{"compound": "rock-salt thallous chloride", "space_group": "Fm-3m, #225", "system": "+2% isotropic strain within the (110) plane", "method": "GAM", "calculated smallest valence-to-conduction band gap at the same k-point [eV]": 2.659, "lab value": "unstrained TlCl (CsCl structure, Pm-3m): smallest direct gap 3.41 eV (4.2 K, X6+ to X6-)"}
{"compound": "Mn3Sn", "space_group": "Fm-3m", "system": "-4.5% uniaxial strain along [001], other dimensions held", "method": "WC", "remark": "not the ground state; doubtful", "net spin moment [μB/atom]": 0.3}
{"compound": "Al2As3B4PSb2", "space_group": "Cm, #8", "system": "uniaxially strained by +1.5% along [010]", "method": "r²SCAN", "hole effective mass (harmonic mean over directions) [m_e]": 0.253, "strain energy [meV atom⁻¹]": 2.243, "σ (uniaxial, tension positive) [GPa]": 2.646}
{"compound": "Cl4O2PuRb2", "space_group": "C2/m, #12", "system": "+1.6% isotropic strain within the (001) plane", "method": "PBEsol", "lattice parameter a [Å]": 11.59, "unit-cell edge length b [Å]": 7.556, "unit-cell parameter c [Å]": 5.516, "density [g/cm^3]": 4.073, "average distance from each atom to its closest neighbor [Å]": 2.506, "smallest first-neighbour distance of plutonium [Å]": 1.748, "lab value": "Cl4O2PuRb2 (C2/m): a = 11.383, b = 7.534, c = 5.503 Å (100 K, X-ray diffraction, on the paper's own axes)"}
{"compound": "AsFeSe", "space_group": "P21/c, #14", "method": "r²SCAN", "electron effective mass m* [m_e]": 2.43}
{"compound": "Cu4HgSn", "space_group": "C2/m", "method": "PET-MAD-S 1.6 (machine-learned potential)", "modulus of rigidity (Hill average) [GPa]": 28.56, "E_VRH [GPa]": 78.71, "Poisson's ratio (Hill)": 0.378, "isotropic aggregate V_P [km s⁻¹]": 3.691, "isotropic aggregate V_S [km s⁻¹]": 1.635, "θ_D from the mean sound velocity [K]": 223.5}
{"compound": "C12H8O2S", "space_group": "C2/c, #15", "method": "rVV10", "V/N [Å^3/atom]": 10, "lab value": "volume 10.61 Å³/atom (173 K, diffraction)"}
{"compound": "Lu2SSe2", "space_group": "Immm, #71", "system": "uniaxially strained by +2% along [001]", "method": "HSE06", "calculated smallest valence-to-conduction band gap at the same k-point [eV]": 2.288}
{"compound": "Ge3N8Si3", "space_group": "C2, #5", "method": "r²SCAN", "electron effective mass m* [m_e]": 0.37}
{"compound": "Mg3S2Se", "space_group": "P-4m2, #115", "method": "HSE06", "density [g/cm^3]": 2.514, "average distance from each atom to its closest neighbor [Å]": 2.483, "lattice parameter a [Å]": 4.073, "unit-cell parameter c [Å]": 17.21, "⟨d_NN⟩ (Mg site, 4-fold coordination) [Å]": 2.491}
{"compound": "SnTe", "space_group": "F-43m", "method": "LDA", "V/N [Å^3/atom]": 43, "lab value": "SnTe (Fm-3m): volume 31.11 Å³/atom (diffraction)"}
{"compound": "Zr3Ti3GaBi2", "space_group": "P-62m", "system": "+2.4% biaxial strain in the (0001) plane, other dimensions held", "method": "vdW-DF3-opt2", "electronic density of states near the Fermi level (within about 0.2 eV) [states/eV per atom]": 0.408}
{"compound": "Cr5Fe3Mn3Si5", "space_group": "R3m, #160", "system": "-1.5% isotropic strain within the (0001) plane", "method": "PBEsol", "remark": "doubtful", "net spin moment [μB/atom]": 0.0}
{"compound": "marcasite iron disulphide", "system": "uniaxial ε_[010] = +2.4%, ε_⊥ = 0", "method": "HSE06", "calculated E_gap [eV]": 2.2}
{"compound": "PdPt5", "space_group": "C2/m, #12", "system": "at 5 gigapascals", "method": "r²SCAN", "lattice parameter a [Å]": 12.05, "unit-cell edge length b [Å]": 2.763, "unit-cell parameter c [Å]": 5.539, "density [g/cm^3]": 20.00, "average distance from each atom to its closest neighbor [Å]": 2.754, "smallest first-neighbour distance of platinum [Å]": 2.749}
{"compound": "IrNi7", "space_group": "Fm-3m, #225", "system": "uniaxially strained by -1.5% along [001]", "method": "MACE-MPA-0 (machine-learned potential)", "V/N [Å^3/atom]": 11}
{"compound": "Sr4CaCu", "space_group": "P4/mmm", "method": "HSEsol", "modulus of rigidity (Hill average) [GPa]": 5.83, "E_VRH [GPa]": 15.52, "C11 [GPa]": 34.89, "C12 [GPa]": 1.42, "C13 [GPa]": 11.89, "C33 [GPa]": 19.43}
{"compound": "HfInSn", "space_group": "Cmcm, #63", "method": "PET-MAD-S 1.6 (machine-learned potential)", "E_form [eV per atom]": -0.2}
{"compound": "GeHgS", "space_group": "Pmn21, #31", "method": "HSE06", "calculated E_gap [eV]": 0.0}
{"compound": "Mn6STe5", "space_group": "R3, #146", "system": "uniaxially strained by +1.6% along [11-20]", "method": "PET-OMat-S (machine-learned potential)", "remark": "doubtful: it relaxed to a cell whose proportions differ from the given one's by over 8%", "strain energy [meV atom⁻¹]": 0.965, "σ (uniaxial, tension positive) [GPa]": 0.887}
{"compound": "C3NbTa3W2", "space_group": "P3m1, #156", "system": "P3m1 ordered phase, 12% dissimilar pairs", "method": "PET-OMAD-S (machine-learned potential)", "C44 [GPa]": 82.42, "maximum phonon frequency at Γ (simulation cell) [1/cm]": 692.0, "ΔE relative to the P3m1 ordered structure (0% unlike pairs) [meV atom⁻¹]": -8.083, "Poisson's ratio (Hill)": 0.312, "isotropic aggregate V_P [km s⁻¹]": 5.184, "isotropic aggregate V_S [km s⁻¹]": 2.709}
{"compound": "Pb2S8TiV", "space_group": "P-3m1, #164", "system": "lattice parameters set to TiVSn2S8 values", "method": "PBEsol+SOC", "net spin moment [μB/atom]": 0.1}
{"compound": "Co4NiRh3", "space_group": "Pm, #6", "method": "BEEF-vdW", "calculated E_gap [eV]": 0.0}
{"compound": "Co6Ge6U", "space_group": "P6/mmm, #191", "method": "PBEsol+SOC", "remark": "doubtful", "calculated E_gap [eV]": 0.0}
{"compound": "CPb2Sn", "space_group": "Ama2, #40", "system": "+1.5% isotropic strain within the (001) plane", "method": "MS2", "electronic density of states near the Fermi level (within about 0.2 eV) [states/eV per atom]": 0.326}
{"compound": "In3O2Sr7", "space_group": "Cmmm, #65", "system": "uniaxially strained by -2% along [100]", "method": "MACE-MPA-0 (machine-learned potential)", "V/N [Å^3/atom]": 29}
{"compound": "CsF6HgLi", "space_group": "P-31m, #162", "method": "vdW-DF3-opt2", "remark": "doubtful: it includes the strain energy of another functional's geometry", "total-energy difference E − E(ordered P312) [meV atom⁻¹]": 113.5}
{"compound": "FeMn", "space_group": "Cmme, #67", "method": "PET-OMat-S (machine-learned potential)", "V/N [Å^3/atom]": 11}
{"compound": "ordered inverse spinel zinc orthotitanate", "system": "under biaxial strain of +1.5% in the (001) plane, other dimensions fixed", "method": "PBEsol", "remark": "doubtful", "hole effective mass (harmonic mean over directions) [m_e]": 2.061}
{"compound": "Fe5Ni4Si3", "space_group": "C2/m, #12", "method": "SevenNet-0 (machine-learned potential)", "remark": "doubtful: it relaxed to a cell whose proportions differ from the given one's by over 8%", "modulus of rigidity (Hill average) [GPa]": 40.48, "E_VRH [GPa]": 113.5, "Poisson's ratio (Hill)": 0.402, "isotropic aggregate V_P [km s⁻¹]": 5.722, "isotropic aggregate V_S [km s⁻¹]": 2.312, "θ_D from the mean sound velocity [K]": 351.2}
{"compound": "Al3Pt2", "space_group": "P-3m1, #164", "method": "BLYP", "electronic density of states near the Fermi level (within about 0.2 eV) [states/eV per atom]": 0.185}
{"compound": "As2Ga5In3P6", "space_group": "R3m, #160", "method": "HSE06", "calculated smallest valence-to-conduction band gap at the same k-point [eV]": 1.103}